Calculated properties

Experiment gives PdGa (P213) a volume of 14.68 Å³/atom (295 K, diffraction). Within OFR2, cubic PdGa intermetallic [P213] is found to have a V/N of 14.6 Å3/atom.
orthorhombic barium manganese fluoride (BaMnF4) [Cmc21] was studied in B3LYP, Reuss's bound, as under hydrostatic pressure, where its incompressibility equals 53 GPa.
orthorhombic Bi6Cu3S10I [Pnma] was studied in SCAN, where its ΔHf equals -0.29 eV/atom.
rock-salt SmS [Fm-3m] (4f electrons in the valence) was studied in r2SCANh, where its magnetization M equals 3.00 μ_B/atom.
spinel mercury chromium sulfide was studied in vdW-DF3-opt2 (remark: the same as without the splitting, since it is a metal in vdW-DF3-opt2), where its highest Γ-point phonon frequency including LO-TO splitting equals 369 cm⁻¹.
monoclinic zirconium trisulfide (ZrS3) [P21/m] was studied in LDA, where its highest Γ-point phonon frequency including LO-TO splitting equals 509 cm⁻¹.
Experimentally, CsErZnSe3 (Cmcm) has a = 4.117, b = 15.816, c = 10.857 Å (153 K, diffraction, on the paper's own axes). Within PBE0, orthorhombic cesium erbium zinc selenide CsErZnSe3 [Cmcm] is found to have a unit cell dimension a of 4.139 Å, a unit-cell edge length b of 16.142 Å and a lattice constant c of 10.900 Å.
In the lab, HfC (Fm-3m) shows a = 4.641 Å. Within AM05, NaCl-type hafnium monocarbide is found to have a unit cell dimension a of 4.606 Å.
NaVSi2O6 [C2/c] was studied in MS2, where its magnetization M equals 0.20 μ_B/atom.
Within PBE0, calcite-type vanadium borate [R-3c] is found to have a calculated min. direct gap of 3.70 eV.
Measurements on AlVTe2O8 (P21/c) find a volume of 13.05 Å³/atom (298 K, diffraction). Within r2SCAN+D4, monoclinic AlVTe2O8 [P21/c] is found to have a V/N of 12.8 Å3/atom.
delafossite copper indium oxide [R-3m] was studied in B3LYP, where its calculated VBM–CBM gap equals 1.96 eV.
Within LDA, orthorhombic La4FeSb2S10 [Pbcm] is found to have a ΔHf of -1.49 eV/atom.
Experiment gives AuCl3 (P21/c) a formation enthalpy of -118 kJ/mol, or -0.306 eV/atom (298 K). Within r2SCAN+D3, AuCl3 [P21/c] is found to have a ΔHf of -0.44 eV/atom.
In the lab, Hf2InC (P63/mmc) shows a = 3.3, c = 14.73 Å (MAX phase). Within r2SCAN, hafnium indium carbide MAX phase [P63/mmc] is found to have a unit cell dimension a of 3.314 Å and a lattice constant c of 14.784 Å.
Within r2SCAN+rVV10, langbeinite thallium cadmium sulfate is found to have an energy of cohesion of 4.19 eV/atom.